Simulation summary

- Ni2AuGa in P4/mmm: SevenNet-0 (machine-learned potential) lowest zone-center optical phonon frequency (negative if imaginary) 59.87 cm-1
- BaMgSi3 in I-4m2: AM05 electronic DOS in a window of about ±0.2 eV centered on the Fermi energy 0.334 states/eV per atom
- LaTiC in Pmmn, in the unit cell of LaScC: DFT-r2SCAN electron-phonon interaction constant lambda 0.999, mean free path of electrons at 300 K 1.736 nm
- YIn2GaN4 in P3m1: DFT-PBEsol average volume per atom 15 A^3/atom
- Cs2NaCdF6 in Fm-3m, at a pressure of 4 GPa: SevenNet-l3i5 (machine-learned potential) average volume per atom 17 A^3/atom
- CaIr2SiGe in I4mm: DFT-PBEsol bulk modulus 144 GPa
- InAl5As3P3 in P3m1, -2% (0001) biaxial strain: DFT-PBEsol (remark: without LO-TO splitting) ω_max(Γ) 461 cm-1
- MgSiAsP in I2_12_12_1: DFT-r2SCAN mass per unit volume 2.984 g/cc, mean nearest-neighbour distance 2.357 angstrom, lattice parameter a 5.771 angstrom, cell parameter along the b axis 5.848 angstrom, unit cell dimension c 10.44 angstrom, mean nearest-neighbour (NN) distance of phosphorus for a coordination number of 2 2.260 angstrom
- vacancy-ordered double perovskite cesium platinum iodide: MS0 average volume per atom 44 A^3/atom; vs lab value: volume = 38.59 Å³/atom (diffraction)
- HfRhBi in F-43m: DFT-PBEsol conduction-band effective mass 0.12 mₑ
- InAl2Ga2PAs4 in Cm: DFT-HSE06 E_form -0.5 eV per atom
- L21 GdCu2In: AM05 net magnetic moment μ 1.8 μB per atom
- In6P5N in C222: DFT-r2SCAN conduction-band effective mass 0.04 mₑ
- zinc metaborate in C2/c: r²SCANh calculated band gap 6.2 eV
- Cd4Zn3S5Te2 in R3m, -1% (0001) biaxial strain: DFT-PBEsol energy difference ΔE with respect to the unstrained lattice 1.455 meV/atom, avg. in-plane stress (+ = tension) -0.955 GPa
- CuNiSb in F-43m: MACE-MPA-0 (machine-learned potential) lowest zone-center optical phonon frequency (negative if imaginary) 116.3 cm-1
- SbScO3 in R3m: DFT-PBEsol mass per unit volume 4.914 g/cc, mean nearest-neighbour distance 2.018 angstrom, lattice parameter a 5.821 angstrom, unit cell dimension c 7.417 angstrom, mean distance d_avg of the 6 nearest atoms from the Sc site 2.124 angstrom
- Sr2ZnO2Br2 in C2/m: DFT-PBEsol lowest zone-center optical phonon frequency (negative if imaginary) 60.48 cm-1, mean clamped-ion dielectric constant 3.885, static refractive index n(0) averaged over directions 1.971
- strontium peroxide in Cmcm, +2.25% [001] uniaxial strain, lateral dimensions fixed: DFT (LDA) calculated band gap 2.3 eV
- Sr6Ag3AlSn2 in C2, +1% axial strain in the [001] direction: AM05 electronic DOS in a window of about ±0.4 eV centered on the Fermi energy 0.721 states/eV per atom
- In5P3Sb2 in R3m: MS0 E_form -0.1 eV per atom
- PtPd2Au in P4/mmm, on the lattice of PtPd2Cu: r²SCAN+rVV10 electronic DOS in a window of about ±0.2 eV centered on the Fermi energy 1.038 states/eV per atom, Fermi-surface average of vF 3.848 10⁵ m/s
- In2Al3As4Bi in R3m: DFT-r2SCAN E_form -0.4 eV per atom
- ZnTaVO6 in P1: v2-sregTM calculated minimum direct energy gap 2.689 eV
- pyrite-type GeN2 in Pa-3, +1.5% biaxial strain in the (001) plane, other dimensions held: DFT-r2SCAN calculated minimum direct energy gap 3.045 eV
- Ti2HgCl4 in C2/m: LDA (VWN) calculated minimum direct energy gap 0.267 eV
- V3Mo2 in I4/mmm, in the unit cell of Ti3Mo2: DFT-PBEsol electronic DOS in a window of about ±0.2 eV centered on the Fermi energy 1.135 states/eV per atom, intraband plasma frequency ωp (isotropic average) 6.029 eV, bare in-plane plasma frequency ωp,ab 6.336 eV, Drude plasma energy ħω_p along the c axis 5.361 eV, directionally averaged resistivity–mean free path product 6.612 10⁻¹⁶ Ω m², basal-plane ρλ 5.912 10⁻¹⁶ Ω m²
- CaTi2N3 in Immm: DFT-r2SCAN average volume per atom 12 A^3/atom
- Cd4S3Te in P-4m2: PET-OMat-S (machine-learned potential) bulk modulus 48 GPa
- Fr2Na3Cl5 in C2/m: PET-MAD-S 1.6 (machine-learned potential) average volume per atom 31 A^3/atom
- CeSH in P63/mmc, on the lattice of CeSeH: DFT (LDA) net magnetic moment μ 0.3 μB per atom
- SrInGaSe4 in I222: DFT-HSE06 calculated band gap 2.9 eV